Cd2Si2AsN3 in C2 | r²SCAN (remark: doubtful: it relaxed to a cell whose proportions differ from the given one's by over 8%) | volume 15 A^3/atom
strontium zirconium oxide in R3c | LDA | volume 13 A^3/atom [observed: SrZrO3 (Pnma): volume = 13.79 Å³/atom (diffraction)]
Pd₃Mg₂Sb in P3̄m1 | PET-OMAD-S (machine-learned potential) | volume 16 A^3/atom
Al₃GaAsSb₃ in R3m | PET-OMAD-S (machine-learned potential) | volume 27 A^3/atom
half-Heusler PtHfGe in F4̄3m, at 5 GPa | SCAN | volume 18 A^3/atom
SnCdSiO₅ in C2/c, at 16 GPa | optB88-vdW | volume 11 A^3/atom
BAl₂PAs₂ in I4̄m2 | PET-MAD-S 1.6 (machine-learned potential) | volume 19 A^3/atom
TaCaO₃ in P4/mbm | HSE06 | volume 12 A^3/atom
Mg3NBi in Pm-3m | LDA | volume 17 A^3/atom
caesium nitrite in Cm | PBEsol | volume 24 A^3/atom
ZnTiZr in I4mm | PET-MAD-S 1.6 (machine-learned potential) | volume 18 A^3/atom
Ag₄Cu₄Ge in I4/mmm | HISS | volume 15 A^3/atom
Sr2MgTe3 in P-3m1 | PET-OMat-S (machine-learned potential) | volume 34 A^3/atom
Al₃CuRu₂ in P4/mmm | PBEsol | volume 13 A^3/atom
AlScYN₃ in P3m1 | r²SCAN | volume 11 A^3/atom
NbTiC in R3m | LDA | volume 13 A^3/atom
palladium monogermanide in P2₁3, at 15 GPa | optB88-vdW | volume 15 A^3/atom [observed: PdGe (Pnma) at ambient pressure: volume = 15.75 Å³/atom (diffraction)]
Ti₃HfSi₂C₆ in P3m1, -1.5% biaxial strain in the (0001) plane | r²SCAN | volume 12 A^3/atom
Li2InBS4 in I-4 | r²SCAN | volume 19 A^3/atom
Cd₂Pb₂S₃Te in Cm | PBEsol | volume 25 A^3/atom
SbInSe₃ in P2₁/m | LDA | volume 26 A^3/atom
SnAu₄La in P6/mmm | PET-OMat-S (machine-learned potential) | volume 23 A^3/atom
Cu₃MoTi₄ in P4/mmm | SevenNet-l3i5 (machine-learned potential) | volume 15 A^3/atom
TiAg₂BeSe₄ in I4̄, at 2 GPa | CAM-B3LYP | volume 23 A^3/atom
CaMgBi in I4/mmm | PET-OMAD-S (machine-learned potential) | volume 28 A^3/atom
Sb3Te2 in R-3m | PET-OMAD-S (machine-learned potential) (remark: doubtful: it relaxed to a cell whose proportions differ from the given one's by over 8%) | volume 30 A^3/atom
MgHgZnSe3 in Cm | r²SCAN | volume 26 A^3/atom
In₄Sb₃Bi in P4̄3m | PBEsol | volume 35 A^3/atom
ZnCuPt₂ in Pmmm | HISS+SOC | volume 14 A^3/atom
VTiCSi in Pmm2 | HSE06 | volume 12 A^3/atom
AlWO₄ in Cmmm | PBEsol | volume 10 A^3/atom [observed: AlWO4 (C2/m): volume = 9.78 Å³/atom (diffraction)]
TeCl₃ in Cm, at 6 GPa | rVV10 | volume 24 A^3/atom